Simulation summary

TaIrSi (space group Pnma) | DFT-r2SCAN | volume per atom 14.7 Å³/atom [expt.: volume = 14.64 Å³/atom (diffraction)]
ScMo₅ (space group Cmmm) | MACE-MPA-0 (machine-learned potential) | volume per atom 16.3 Å³/atom
Sc8Au6InSn (space group C2/m) | PET-OMAD-S (machine-learned potential) | volume per atom 19.6 Å³/atom
CaMg5Y4 (space group P4/mmm) | DFT-r2SCAN | volume per atom 28.4 Å³/atom
Nb₂CoSi₂ (space group Immm) | mBEEF | volume per atom 13.7 Å³/atom
Cs₂AgCl (space group Cmcm) | DFT-r2SCAN | volume per atom 44.7 Å³/atom
CaHOF (space group Pmn2₁) | r2SCAN+rVV10 | volume per atom 12.0 Å³/atom
HfZrIr2W2 (space group Imm2) | DFT-r2SCAN | volume per atom 17.4 Å³/atom
Cd₅S₄Te (space group I4̄m2) | Stillinger-Weber (force field) | volume per atom 26.5 Å³/atom
Ag₁₄MnAu (space group P1̄) | DFT-PBEsol | volume per atom 16.5 Å³/atom
Ta₆Mo₃W₂Co (space group Immm) | EAM (force field) | volume per atom 16.5 Å³/atom
ZrNbVN (space group P4mm) | DFT-PBEsol | volume per atom 13.9 Å³/atom
Ru₂Ni₂Cu (space group P3̄m1) | DFT-PBEsol | volume per atom 12.0 Å³/atom
HfScAs (space group Pmm2) | TPSS | volume per atom 19.2 Å³/atom
NaCl-type BaPo | DFT-PBEsol | volume per atom 44.3 Å³/atom
Ba₅Sr₄Mg (space group P4/mmm) | DFT-r2SCAN | volume per atom 58.1 Å³/atom
FeNi₆Ga (space group P4/mmm) | DFT-PBEsol | volume per atom 10.8 Å³/atom
AsS2 (space group C2) | HSE06+D3 | volume per atom 24.9 Å³/atom
MgScGa (space group F-43m) | DFT-PBEsol | volume per atom 21.9 Å³/atom
BaNiSnGe₂ (space group Fmm2) | SevenNet-l3i5 (machine-learned potential) | volume per atom 22.7 Å³/atom
wüstite (FeO) | DFT-r2SCAN | volume per atom 9.7 Å³/atom [expt.: volume = 10.12 Å³/atom (298 K, diffraction)]
AgAlTeSe (space group I2₁2₁2₁) | DFT-PBEsol | volume per atom 26.9 Å³/atom
KCuTe (space group P63/mmc) | DFT-r2SCAN | volume per atom 28.6 Å³/atom [expt.: volume = 28.57 Å³/atom (diffraction)]
CaRuC (space group P4/nmm) | DFT-r2SCAN | volume per atom 19.0 Å³/atom
InGa2P2Sb (space group Imm2) | r2SCAN+rVV10 | volume per atom 24.4 Å³/atom
BaPd2Al (space group Pmmn) | DFT-r2SCAN | volume per atom 23.9 Å³/atom
PuOs₂Si₂ (space group I4/mmm) | DFT-PBEsol | volume per atom 16.4 Å³/atom
Y₂NbVSe₈ (space group I4̄) | revTPSS | volume per atom 25.6 Å³/atom
Zr₃Au₂Zn₄ (space group C2/m) | PET-OMat-S (machine-learned potential) | volume per atom 17.7 Å³/atom
La2PbO5 (space group Pbam) | SCAN+rVV10 | volume per atom 14.0 Å³/atom
Pt₂Ni₅ (space group C2/m) | DFT-r2SCAN | volume per atom 12.1 Å³/atom
TaW₄Al₆ (space group Amm2) | DFT-r2SCAN | volume per atom 15.3 Å³/atom